| crystal | space group | case | functional | remark | result | experiment |
|---|---|---|---|---|---|---|
| Mg2PCl | R-3m | - | r²SCAN+rVV10 | - | formation energy from the elements -1.23 eV/atom | - |
| K2LiInF6 | P-3m1 | - | PBE0 | - | volume 16.1 Å3/atom | - |
| NaMoF6 | C2/m | - | r²SCAN+U | the magnetic order is undecided | site magnetic moment (max.) 0.53 μB; Js 0.09 T; energy of the lowest non-ferromagnetic order relative to the ferromagnetic state 0.0 meV per magnetic atom | - |
| GdScBi | I4/mmm | - | r2SCAN | - | volume 27.8 Å3/atom | - |
| Li3B3N4 | Pbcm | - | r²SCANh | - | volume 8.4 Å3/atom | - |
| Na2BaGeTe4 | I-42m | - | HSE06 | - | computed VBM–CBM gap 0.72 eV | - |
| Mo2NH | P63/mmc | spin-paired calculation | r2SCAN | - | compression modulus 332 GPa | - |
| ScWOs2B2 | P-62m | - | r2SCAN | - | volume 12.1 Å3/atom | - |
| Cr2(HF2)F5 | Aem2 | - | r²SCAN+U | - | volume 11.8 Å3/atom | - |
| NdSbTe | P4/nmm | - | isotropic Eliashberg theory in PBEsol | - | Tc (isotropic Migdal–Eliashberg) 0.0 K | - |
| LiNbRh2 | Fm-3m | - | PBE | - | density 8.80 g/cc; decomposition energy ΔEd (compound minus competing phases) -85 meV atom⁻¹; cohesive energy per atom 5.47 eV/atom; total DOS at the Fermi energy 0.32 per eV per atom | - |
| CuFeF6 | P2/c | - | r2SCAN | - | formation energy from the elements -2.15 eV/atom | - |
| PdTeBrCl | P-1 | - | r²SCAN+rVV10 | - | volume 25.5 Å3/atom | - |
| SrBe4O5 | C2/c | - | r²SCANh | - | computed minimum direct band gap 5.87 eV; density 3.56 g/cc; decomposition energy ΔEd (compound minus competing phases) 26 meV atom⁻¹ | - |
| NaInSe2 | R-3m | - | r²SCAN+rVV10 | - | density 5.20 g/cc; decomposition energy ΔEd (compound minus competing phases) -62 meV atom⁻¹; cohesive energy per atom 3.30 eV/atom | - |
| LiAlSi2O6 | C2 | - | HSE06 | - | computed minimum direct band gap 7.22 eV | - |
| Sn2TcO6 | P42/mnm | - | r2SCAN | - | formation energy from the elements -1.78 eV/atom | - |
| Cs3Pd3Tl4 | R-3m | - | r2SCAN | - | net magnetic moment μ 0.00 Bohr magnetons per atom | - |
| AgZnF3 | P4/mmm | - | r²SCAN+U | - | volume 12.3 Å3/atom | AgZnF3 (Pm-3m): volume = 11.77 Å³/atom (diffraction) |
| Sr2Fe2O5 | I4/mmm | - | r²SCAN+rVV10 | - | net magnetic moment μ 0.00 Bohr magnetons per atom | - |
| ZnAl2S4 (zinc aluminum sulfide) | I-4 | - | r²SCAN+rVV10 | - | volume 20.5 Å3/atom | ZnAl2S4 (Fd-3m): volume = 17.88 Å³/atom (diffraction) |
| Zr8H9 | F-43m | - | PBEsol | - | formation energy from the elements -0.45 eV/atom | - |
| Mn4GeS8 | F-43m | - | PBEsol | - | volume 15.4 Å3/atom | - |
| K4HfSe4 | P-43m | - | HSE06 | - | computed VBM–CBM gap 2.92 eV | - |
| Ba3Mn3O7 | C2/c | - | r2SCAN | - | volume 14.6 Å3/atom | - |
| Ra(PF6)2 | P-1 | - | r²SCAN+rVV10 | - | net magnetic moment μ 0.00 Bohr magnetons per atom | - |
| double perovskite lanthanum magnesium titanate | - | - | r2SCAN | - | density 6.06 g/cc; decomposition energy ΔEd (compound minus competing phases) -29 meV atom⁻¹; cohesive energy per atom 6.70 eV/atom | - |
| Mn3TiO6 | R3 | - | HSE06 | - | HSE06 band gap 1.97 eV | - |
| Rb2KCoF6 | Immm | - | HSE06 | - | HSE06 band gap 4.19 eV | - |
| RbPaS3 | I4/mcm | - | HSE06 | - | computed minimum direct band gap 2.11 eV | - |
| W3CoB3 | Cmcm | - | r2SCAN | - | formation energy from the elements -0.42 eV/atom | - |
| Na4HgAs2 | R-3m | - | r²SCAN+rVV10 | - | net magnetic moment μ 0.00 Bohr magnetons per atom | - |